Task: estimate the PET-MAD-S 1.6 (machine-learned potential) result for Ba2Pt2Pd2P3 (I-4m2, no. 119).
Answer: lowest zone-center optical phonon frequency (negative if imaginary) 61.85 cm-1

Task: estimate the DFT-HSE06 result for MnCu2Zn (P4/mmm, no. 123).
Answer: calculated band-gap energy 0.00 eV

Task: estimate the DFT-r2SCAN result for Li2BaSiO4 (I-42m) (+1% biaxial strain in the (100) plane).
Answer: median optical transition energy 11.48 eV, strain energy E_s 0.816 meV/atom and mean in-plane stress σ_∥ (positive = tensile) 1.224 GPa

Task: estimate the vdW-DF result for KH2PO3S (Cm) (+1% biaxial strain in the (001) plane).
Answer: strain energy E_s 0.537 meV/atom and mean in-plane stress σ_∥ (positive = tensile) 0.569 GPa

Q: What does DFT-r2SCAN give for YPS (Fd-3m, no. 227) (uniaxial [110] strain of +0.5%)?
A: The theoretical density is 5.154 g/cm^3, the average nearest-neighbor distance is 1.896 Å, the d_min(Y–first shell) is 2.083 Å, the distance from yttrium to the furthest atom in its first coordination sphere is 2.085 Å and the strain averaged over the two transverse directions is -0.127 %.
When unstrained Y2Si2O7 (phase not stated) is measured, the density is 4.06 g/cm³.

Task: estimate the DD-RSH-CAM result for Na4CdAs2 (R-3m, no. 166).
Answer: calculated smallest valence-to-conduction band gap at the same k-point 1.549 eV

Q: What does DFT-r2SCAN give for MnIn2AlO6 (R3, no. 146)?
A: The theoretical density is 6.279 g/cm^3, the average nearest-neighbor distance is 1.971 Å, the lattice parameter a is 5.224 Å, the c lattice constant is 13.68 Å and the average distance from the Mn site to its 6 nearest neighbors is 2.044 Å.

Task: estimate the PBEsol+D3(BJ) result for SrGa2 (P6/mmm) (+3% uniaxial strain along [1-100]) (remark: doubtful).
Answer: strain energy E_s 7.655 meV/atom

Task: estimate the LAK result for cadmium monoxide (Fm-3m, no. 225).
Answer: calculated band-gap energy 0.36 eV
As measured, it has a band gap of 0.8 eV.

Task: estimate the DFT-PBEsol result for Sc5Sb4S (I4/m).
Answer: DOS within ~0.2 eV of E_F 0.294 states/eV per atom, modulus of rigidity (Hill average) 42.67 GPa, Young's modulus (Voigt–Reuss–Hill average) 107.9 GPa, stiffness matrix element C11 164.4 GPa, stiffness matrix element C12 45.43 GPa and stiffness matrix element C13 22.45 GPa

Task: estimate the DFT-HSE06 result for Mg2YAsO6 (R3, no. 146) (R3 ordering, 46% unlike pairs).
Answer: energy difference ΔE with respect to the R3 arrangement having 100% dissimilar-atom pairs -15.59 meV/atom

Task: estimate the LDA+U result for Cs2FeBrF6 (I4/mmm) (spins alternating (001) planes).
Answer: magnetization M 0.00 μB per atom